| Crystal | Symmetry | Case | Functional | Remark | Result | measured |
|---|---|---|---|---|---|---|
| GaVO2(OH)2 | C2/m | - | HSE | - | computed band gap 3.18 eV | - |
| CuNb2O6 | Pbcn | - | r2SCAN+U | - | bulk modulus 142 GPa | - |
| Pt₂Rh | No. 164 | (011̄1) face | r2SCAN+rVV10 | - | surface energy 2.24 J/m2 | - |
| chalcopyrite AgGaTe₂ | - | - | r²SCAN | - | electronic permittivity by r2SCAN 9.92 | electronic permittivity 11 (along c, 300 K) |
| O₆Pb₂TiZr | No. 38 | - | HSE | - | computed band gap 3.86 eV | - |
| CInTi₂ | No. 194 | spin-orbit: if heavy | phonons alone in r2SCAN, at 300 K | - | phonon-limited resistivity at 300 K 11.87 μΩ cm; mean free path of electrons at 300 K in r2SCAN, with any correction for spin-orbit coupling 18.3 nm | resistivity 20 μΩ cm (300 K) |
| GaHfNBr | Pmmn | - | r2SCAN+rVV10 | - | formation energy -1.27 eV/atom | - |
| AlF₆Mo | No. 148 | temperature: 300, mass of: Al, mass: 184.0 | Boltzmann equation in r2SCAN+U+rVV10, with Al's mass set to 184 | without scattering by spins | mean lattice thermal conductivity at 300 K by the Boltzmann equation in r2SCAN+U, with one element's mass changed 15.25 W/(m K); lattice thermal conductivity in its best direction at 300 K by the Boltzmann equation in r2SCAN+U, with one element's mass changed 18.60 W/(m K); lattice thermal conductivity in its worst direction at 300 K by the Boltzmann equation in r2SCAN+U, with one element's mass changed 13.57 W/(m K); ratio of the best direction's lattice thermal conductivity to the worst's at 300 K by the Boltzmann equation in r2SCAN+U, with one element's mass changed 1.37; mean lattice thermal conductivity with one isotope of each element at 300 K by the Boltzmann equation in r2SCAN+U, with one element's mass changed 15.30 W/(m K); lattice thermal conductivity along a at 300 K by the Boltzmann equation in r2SCAN+U, with one element's mass changed 13.57 W/(m K) | - |
| PtTe | No. 166 | - | r2SCAN+D4 | - | net magnetic moment 0.00 μB/atom | - |
| Al₂BGaO₆ | No. 33 | - | HSE | - | computed least direct gap 6.53 eV | - |
| Hf₂MgN₃ | No. 12 | - | r²SCAN | - | formation energy -1.75 eV/atom | - |
| Pt₂Ta | No. 63 | - | r²SCAN | - | volume 16.1 Å³/atom | volume 15.90 Å³/atom (diffraction) |
| cubic CZr₂ | - | - | GGA-PBEsol | - | phonon-limited resistivity at 300 K 16.1 μΩ cm | - |
| Be₄Ni₅Si₂ | No. 164 | (112̄0) face, treated as non-magnetic | r²SCAN | - | surface energy 2.10 J/m2 | - |
| O₄SnZr | No. 65 | temperature: 300 | Boltzmann equation in r2SCAN | - | mean lattice thermal conductivity at 300 K by the Boltzmann equation in r2SCAN 29.45 W/(m K); lattice thermal conductivity in its worst direction at 300 K by the Boltzmann equation in r2SCAN 23.70 W/(m K); ratio of the best direction's lattice thermal conductivity to the worst's at 300 K by the Boltzmann equation in r2SCAN 1.66; mean width of the phonons, as a share of their frequency, at 300 K by the Boltzmann equation in r2SCAN 1.30 %; share of the lattice thermal conductivity that is tunnelling between modes at 300 K by the Boltzmann equation in r2SCAN 1.00 % | - |
| Cs₂IRbS₄SiSr | No. 14 | temperature: 300 | r²SCAN | - | lattice thermal conductivity in its best direction at 300 K by the Boltzmann equation in r2SCAN 0.30 W/(m K); mean lattice thermal conductivity with one isotope of each element at 300 K by the Boltzmann equation in r2SCAN 0.28 W/(m K); share of the heat-carrying phonons' scattering that is by four-phonon collisions at 300 K by the Boltzmann equation in r2SCAN 20.5 %; free path beyond which half of the heat is carried at 300 K by the Boltzmann equation in r2SCAN 6.9 nm; lattice thermal conductivity along a at 300 K by the Boltzmann equation in r2SCAN 0.22 W/(m K); lattice thermal conductivity along b at 300 K by the Boltzmann equation in r2SCAN 0.30 W/(m K) | - |
| CaY3O2N2 | P3m1 | - | r²SCAN | - | least plasma energy over polarisations 0.06 eV; ratio of the second-greatest to the greatest of the three principal plasma energies 1; share of sunlight that a flat surface absorbs 80 %; transmittance of daylight through a film 10 nm thick 83 %; plasmonic quality −ε1/ε2 at 633 nm 0.00; reflectance at 633 nm 16 % | - |
| O₂SeY₂ | No. 139 | - | HSE | - | computed band gap 2.96 eV | - |
| N₄TiZr₂ | No. 62 | - | HSE | without LO-TO splitting | highest zone-center phonon frequency 840 cm-1 | - |
| Li2HfTiIr2GeSi | R3m | temperature: 300 | derived from AMSET without the carriers' screening of phonons (r2SCAN's bands fitted to HSE06's, with spin-orbit coupling), and from the phonons' Boltzmann equation (r2SCAN) | - | peak figure of merit with holes at 900 K for the lattice scaled from 300 K 1.04 | - |
| B₄BeNa | No. 63 | - | rev-vdW-DF2 | - | net magnetic moment 0.00 μB/atom | - |
| AlC₄NSi₄ | No. 160 | (112̄0) face | r²SCAN | - | surface energy 3.02 J/m2 | - |
| F₁₂GaMn₂Na₅ | No. 2 | - | r2SCAN+U | - | formation energy -2.97 eV/atom | - |
| Bi₃In₂ | No. 220 | - | r²SCAN | - | net magnetic moment 0.00 μB/atom | - |
| Co₂MnSc | No. 225 | - | r²SCAN | - | mean linear thermal expansion at 300 K in the full quasi-harmonic approximation by r2SCAN 15.0 10⁻⁶/K; share of the positive part of the expansion at 300 K that modes with a negative Grüneisen parameter cancel, by r2SCAN 0.00 %; estimated high-temperature thermal pressure coefficient by r2SCAN 5.72 MPa/K | - |
| BaPb₂ | No. 194 | - | r²SCAN | - | density 7.85 g/cm³; energy above competing phases 38 meV/atom; cohesive energy 3.17 eV/atom; states at Fermi level 0.15 per eV per atom | - |
| WMn3B4 | Cmc21 | - | r²SCAN | - | shear modulus 186 GPa; Young's modulus 442 GPa | - |
| BO₃Rh | No. 167 | - | HSE | - | formation energy -1.74 eV/atom | - |
| PbS₂Sn | No. 166 | (0001) face | r²SCAN | perhaps lowered by a distortion | surface energy 0.17 J/m2 | - |
| Cs₂ORb | No. 164 | - | r²SCAN | - | width of the clear window above the lowest plasmon 0.00 eV; width of the hyperbolic range of photon energy 0.73 eV; chroma C* 35; lightness L* 57; redness a* -9; yellowness b* 34 | - |
| Au₂MgO₄ | No. 14 | (100) face | r²SCAN | - | surface energy 0.35 J/m2 | - |
| Bi₂Se₃ | No. 70 | (111) face | r2SCAN+rVV10 | - | ionization energy 5.70 eV | - |